Ti3PtN [I4/mcm] by DFT (PBE) => average volume per atom 13.8 Å³/atom
cesium metatantalate [P4mm] by hybrid DFT (HSE06) => average volume per atom 18.2 Å³/atom
CdNiO2 [R-3m] by r²SCAN+U => average volume per atom 11.0 Å³/atom
Ga2ScZr2 [P4/mbm] by DFT (r2SCAN) => average volume per atom 20.0 Å³/atom
PbPtTe [P213] by r²SCAN+rVV10 => average volume per atom 24.3 Å³/atom
SrPb2As2 [R-3m] by rev-vdW-DF2 => average volume per atom 30.4 Å³/atom
Cs2Mg(CO3)2 [R-3m] by DFT (r2SCAN) => average volume per atom 15.9 Å³/atom
lead(II) metavanadate [P-3] by DFT (r2SCAN) => average volume per atom 12.9 Å³/atom
LiCuO [I4/mmm] by rev-vdW-DF2 => average volume per atom 11.4 Å³/atom; vs expt.: volume 11.50 Å³/atom (diffraction)
Pd3Te2 [R32] by r²SCAN+rVV10 => average volume per atom 21.1 Å³/atom
GaNSr [Cmcm] by DFT (r2SCAN) => average volume per atom 19.5 Å³/atom
CsYI3 [P63/mmc] by r²SCAN+rVV10 => average volume per atom 42.4 Å³/atom